| compound | symmetry | system | functional | remark | result | experiment |
|---|---|---|---|---|---|---|
| monoclinic CdHgZn8Se6Te4 | C2, #5 | - | GGA-PBEsol | - | formation energy -0.49 eV/atom | - |
| tetragonal Na2TiFCl4 | P4/mmm, #123 | - | r²SCAN | - | formation energy -2.25 eV/atom | - |
| monoclinic GeSiO4 | C2, #5 | - | rigid-ion Morse (force field) | - | volume 17.6 Å³/atom | - |
| CaAgAs | P-6m2 | - | SCAN+rVV10 | - | density of states within about 0.2 eV of the Fermi level 0.203 states/eV per atom; mean Fermi velocity 4.288 10⁵ m/s | - |
| trigonal Ga3B3As4Sb2 | P3m1, #156 | -1.2% (0001) biaxial strain | PET-MAD-S 1.6 (machine-learned potential) | - | volume 19.3 Å³/atom | - |
| orthorhombic Fe-Co-Pd compound Fe5CoPd6 | Immm, #71 | - | GGA-PBEsol | - | formation energy -0.02 eV/atom | - |
| hcp Cu | - | +3% (0001) biaxial strain | ADP (force field) | - | energy relative to the unstrained cell 15.82 meV/atom; mean in-plane stress, positive in tension 6.798 GPa | - |
| rhombohedral In4SeS2 | R-3m, #166 | - | HISS | - | calculated band gap 0.00 eV | - |
| monoclinic Pb6S3SeTe2 | Cm, #8 | - | LDA | doubtful: it includes the strain energy of another functional's geometry | formation energy -0.39 eV/atom | - |
| orthorhombic titanium copper boride TiCuB | Cmcm, #63 | - | r²SCAN | - | density 6.246 g/cm³; mean distance to the nearest neighbour 2.118 Å; lattice constant a 3.258 Å; lattice constant b 13.26 Å; lattice constant c 3.009 Å; shortest distance from Cu to another atom 2.267 Å | - |
| monoclinic Y4N2STe2 | C2/m, #12 | -1.6% axial strain in the [001] direction | r²SCAN | - | calculated band gap 1.16 eV | - |
| tetragonal calcium iron carbide CaFe2C2 | I4/mmm, #139 | at 2 GPa | r²SCAN | - | volume 11.6 Å³/atom | - |
| triclinic Mn-Co-Pd-Ni compound MnCoPd2Ni8 | P-1, #2 | +2.4% (001) biaxial strain | r²SCAN | doubtful: the run may have ended in a false, metastable or unconverged electronic or spin state | density of states within about 0.4 eV of the Fermi level 0.909 states/eV per atom; spin polarisation near the Fermi level -67.18 %; energy relative to the unstrained cell 15.08 meV/atom; mean in-plane stress, positive in tension 7.633 GPa | - |
| Ca2In3Cu2 | C2/m | on the lattice of Ca2Mg3Cu2 | AM05 | - | density of states within about 0.2 eV of the Fermi level 0.492 states/eV per atom | - |
| orthorhombic WSiO4 | Pmm2, #25 | ordered Pmm2 structure with 40% unlike-atom pairs | LAK | doubtful: it includes the strain energy of another functional's geometry | energy relative to the I41md order -18.20 meV/atom | - |
| monoclinic copper zirconium oxide Cu2ZrO3 | P21/m, #11 | - | rVV10 | without LO-TO splitting | highest zone-center phonon 688 cm-1 | - |
| rhombohedral Lu2TeS | R-3m, #166 | - | optB88-vdW | - | volume 23.3 Å³/atom | - |
| tetragonal Mn2Zr2CSi2 | I4/mmm, #139 | - | HSE06 | - | density of states within about 0.2 eV of the Fermi level 0.325 states/eV per atom; spin polarisation near the Fermi level -34.84 %; largest spin moment on one atom 3.440 μB | - |
| monoclinic FeSbSe | P21/c, #14 | +2.4% (001) biaxial strain | PET-OMat-S (machine-learned potential) | - | volume 18.7 Å³/atom | - |
| Ti2Fe2Rh2GaAl | P-4m2 | +6.75% shear strain between [100] and [001] | HISS | - | energy relative to the unstrained cell 32.04 meV/atom; shear stress 11.96 GPa | - |
| rhombohedral Cd2SbCl | R3m, #160 | - | GGA-PBEsol | - | elastic constant C44 5.44 GPa; Poisson's ratio (Hill average) 0.441; longitudinal speed of sound in a polycrystal 2.597 km/s; transverse speed of sound in a polycrystal 0.845 km/s; elastic Debye temperature 89.96 K | - |
| trigonal cesium yttrium manganese chloride CsYMnCl6 | P-31c, #163 | - | r²SCAN | - | volume 34.1 Å³/atom | - |
| trigonal potassium molybdenum fluoride K2MoF6 | P-3m1, #164 | - | HSE12s | - | magnetic moment 0.22 μB/atom | - |
| ScMnFe2C | P4/mmm | - | GGA-PBEsol | doubtful | elastic constant C33 362.8 GPa; elastic constant C44 77.17 GPa; Poisson's ratio (Hill average) 0.269; longitudinal speed of sound in a polycrystal 7.013 km/s; transverse speed of sound in a polycrystal 3.940 km/s; elastic Debye temperature 587.7 K | - |
| orthorhombic Pt-Ni-Al compound Pt3Ni2Al | Cmmm, #65 | - | GGA-PBEsol | - | magnetic moment 0.20 μB/atom | - |
| rhombohedral Ag-Pt compound AgPt7 | R-3m, #166 | - | EAM (force field) | - | shear modulus (Hill average) 57.52 GPa; Young's modulus (Hill average) 159.4 GPa; elastic constant C11 346.5 GPa; elastic constant C12 210.9 GPa; elastic constant C13 179.7 GPa; elastic constant C33 284.2 GPa | - |
| tetragonal ZrNbSi2Bi2 | P4mm, #99 | -2.4% axial strain in the [001] direction | mBEEF | doubtful | density of states within about 0.2 eV of the Fermi level 0.313 states/eV per atom | - |
| WPt6Sn | P4/mmm | - | rSCAN | doubtful: it includes the strain energy of another functional's geometry | formation energy -0.25 eV/atom | - |
| tetragonal barium scandium lead oxide Ba6ScPbO2 | P4/mmm, #123 | ordered P4/mmm structure with 33% unlike-atom pairs | WC | - | density of states within about 0.4 eV of the Fermi level 1.057 states/eV per atom | - |
| AlB2-type PuB2 | P6/mmm | +1% uniaxial strain along [0001] | r²SCAN | not the ground state | magnetic moment 1.48 μB/atom | - |
| NaInO2 | R-3m | -2.4% uniaxial strain along [1-100] | r²SCAN | - | volume 12.2 Å³/atom | - |
| tetragonal thallium telluride TlTe | I4/mcm, #140 | - | GGA-PBEsol | - | volume 31.4 Å³/atom | TlTe (P42/nmc): volume = 31.97 Å³/atom (diffraction) |